DFT results

compound & space group & method & remark & Pugh ratio (K/G) & longitudinal wave speed c$_{L}$ [km s⁻¹] & transverse speed of sound [km s⁻¹] & Debye velocity [km s⁻¹] & T$_{Debye}$ [K] & κ$_{L}$,min [W m-1 K-1] & lab value \\
\hline
Hf$_{4}$RuIr$_{3}$ & I4/mmm, tetragonal & r2SCAN meta-GGA & metallic, and in good metals electrons carry most of the heat & 2.99 & 4.13 & 1.99 & 2.24 & 257 & 0.67 & - \\
FeRh8Pt2 & C2/m & r2SCAN meta-GGA & metallic, and in good metals electrons carry most of the heat & 1.98 & 5.69 & 3.13 & 3.48 & 431 & 1.1 & - \\
TiAgZn$_{2}$ & P4/mmm, tetragonal & r2SCAN meta-GGA & metallic, and in good metals electrons carry most of the heat & 2.29 & 4.80 & 2.52 & 2.82 & 337 & 0.88 & - \\
Cu$_{3}$NiCr$_{8}$S$_{16}$ & R3m, rhombohedral & r2SCAN meta-GGA & metallic, and in good metals electrons carry most of the heat & 2.56 & 5.89 & 2.99 & 3.35 & 388 & 1.0 & - \\
Sc$_{3}$Zr$_{2}$NbN$_{6}$ & C2/m, monoclinic & r2SCAN meta-GGA & metallic, and in good metals electrons carry most of the heat & 1.45 & 8.89 & 5.33 & 5.89 & 779 & 2.1 & - \\
Ba$_{3}$Zn$_{2}$In$_{3}$ & Cmcm, orthorhombic & r2SCAN meta-GGA & metallic, and in good metals electrons carry most of the heat & 1.87 & 3.01 & 1.68 & 1.87 & 174 & 0.35 & - \\
Fe$_{3}$Sb(PO$_{4}$)$_{6}$ & R3, rhombohedral & r²SCAN+U & metallic, and in good metals electrons carry most of the heat & 1.29 & 5.14 & 3.18 & 3.50 & 441 & 1.1 & - \\
Zr$_{3}$Mn$_{2}$Pt & P4/mmm, tetragonal & r2SCAN meta-GGA & metallic, and in good metals electrons carry most of the heat & 3.31 & 3.87 & 1.80 & 2.02 & 227 & 0.59 & - \\
Nb$_{2}$NiSe$_{2}$S$_{4}$ & C2/m, monoclinic & r²SCAN+rVV10 & - & 1.79 & 3.94 & 2.23 & 2.48 & 273 & 0.64 & - \\
C$_{8}$H$_{16}$Cu$_{4}$I$_{4}$S$_{4}$ & P4/n, tetragonal & r²SCAN+rVV10 & - & 1.56 & 2.86 & 1.68 & 1.87 & 231 & 0.60 & - \\
CaAgScF$_{6}$ & P4$_{2}$nm, tetragonal & r2SCAN meta-GGA & - & 4.12 & 4.90 & 2.10 & 2.37 & 284 & 0.82 & - \\
Y$_{2}$MgAl$_{2}$ & P4/mbm, tetragonal & r2SCAN meta-GGA & metallic, and in good metals electrons carry most of the heat & 1.65 & 5.64 & 3.27 & 3.63 & 371 & 0.80 & - \\
Sc$_{4}$AuGa$_{12}$ & Im$\bar{3}$m, cubic & r2SCAN meta-GGA & metallic, and in good metals electrons carry most of the heat & 2.02 & 4.68 & 2.56 & 2.85 & 328 & 0.81 & - \\
HfIrGe & Pnma, orthorhombic & r2SCAN meta-GGA & metallic, and in good metals electrons carry most of the heat & 2.20 & 4.76 & 2.53 & 2.83 & 331 & 0.85 & Debye temperature 301 K (polycrystal, calorimetric, T^3 term of low-temperature specific heat) \\
Sr$_{3}$Ru$_{4}$Ga$_{4}$ & I$\bar{4}$3m, cubic & r2SCAN meta-GGA & metallic, and in good metals electrons carry most of the heat & 2.10 & 4.64 & 2.50 & 2.79 & 300 & 0.70 & - \\
LaCoAuGe$_{2}$ & I$\bar{4}$m2, tetragonal & r2SCAN meta-GGA & metallic, and in good metals electrons carry most of the heat & 1.75 & 4.43 & 2.52 & 2.80 & 311 & 0.73 & - \\